Calculations on NbMnRuGa (F-43m) with r²SCAN+rVV10 yield a density of states within about 0.2 eV of the Fermi energy of 1.024 states/eV per atom, a mean carrier speed at the Fermi energy of 2.623 10⁵ m/s, a spin polarization ratio near the Fermi energy of -10.32 % and a maximum local spin moment of 3.544 μ_B.
With r2SCAN meta-GGA, we obtain for SrCo3V4O12 (strontium cobalt vanadium oxide) (Im-3, #204) (at the lattice parameters of CaCo3V4O12) an average distance from each atom to its closest neighbor of 1.974 Å and a ⟨d⟩ from the Sr site to its 12 NNs of 2.614 Å.
With rev-vdW-DF2, we obtain for zirconium disulphide (R-3m, #166) a bulk modulus K of 37 GPa. Experimentally, ZrS2 (P-3m1) has a bulk modulus of 32.7 GPa (powder, synchrotron XRD without pressure medium).
With HSEsol, we obtain for chalcopyrite CdSnP2 (I-42d) (+3% biaxial strain in the (001) plane) a calculated band-gap energy of 0.84 eV. As measured, unstrained CdSnP2 (chalcopyrite, I-42d) has a band gap of 1.17 eV (direct, lowest interband transition A).